DFT results

According to r²SCAN, CuGa2AsS2 (space group I-4m2, tetragonal) (along: 0 0 1) has an ideal tensile strength of 19.4 GPa and a tensile strain at the peak stress of 32 %.

At the r²SCAN level, ZrMnGe (space group Pnma, orthorhombic) shows a largest atomic moment of 3.46 μB, a magnetisation of 0.00 T, a size of the spin polarisation at Fermi level of 0.00 % and a lead of parallel spins over the best other order of -47 meV per magnetic atom.

At the r²SCAN level, ScTi4N5 (space group C2/m) shows a volume of 9.8 Å³ per atom.

At the r²SCAN level, the (041) surface of SmNpO4 (space group Fddd) shows a surface energy of 0.96 J/m².

At the r²SCAN level, the (20-1) surface of Sr2IrNbO6 (space group C2/m) shows a surface energy of 1.64 J/m².

As measured, Li2CrO4 (R-3) has a density of 2.426 g/cm³ (phenacite structure). At the r2SCAN+U level, dilithium chromate (space group R-3, rhombohedral) shows a density of 2.47 g/cm³ and an energy above competing phases of -95 meV/atom.

At the r2SCAN+rVV10 level, ZnPdTeO6 (space group P-31c) shows a net moment of 0.00 μB per atom.

According to GGA-PBEsol, SrAu2In2 (space group Pnma, orthorhombic) has a density of 9.77 g/cm³, an energy above competing phases of -9 meV/atom and a states at Fermi level of 0.45 per eV per atom.

According to r²SCAN, double perovskite Sr2GdRuO6 has a density of 6.30 g/cm³, an energy above competing phases of -15 meV/atom and a cohesive energy of 5.77 eV/atom.

According to r²SCAN, Fe6Ga (space group C2/m, monoclinic) has a largest atomic moment of 2.71 μB, a magnetisation of 2.13 T, a size of the spin polarisation at Fermi level of 32 % and a lead of parallel spins over the best other order of 108 meV per magnetic atom.

According to r²SCAN, Rb2NaAu7 (111) (space group Cmmm, orthorhombic) has a surface energy of 0.49 J/m².

When SnO2 (P42/mnm) is measured, the volume is 11.92 Å³/atom (diffraction). According to r²SCAN, cassiterite (tin(IV) oxide) has a volume of 12.1 Å³ per atom.

According to r²SCAN, Cu2Al2SeS3 (space group C2, monoclinic) has a shear modulus of 36 GPa and a Young's modulus of 95 GPa.

At the AFQMC on the volume (with the RPA's size correction) level, Rb3Au2Br (space group P4/mmm, tetragonal) shows a volume by AFQMC of 34.01 Å³ per atom, a correction by AFQMC to the volume of -2.2 % and a bulk modulus by AFQMC of 18.7 GPa.

At the r2SCAN+U+rVV10 level, CdMn2I6 (space group P-31m, trigonal) shows a bulk modulus of 19 GPa.

At the G₀W₀@r2SCAN level, BaGa2GeS6 (space group P1) shows a calculated excess of the least direct gap over the band gap by G0W0, before the exciton of 0.00 eV.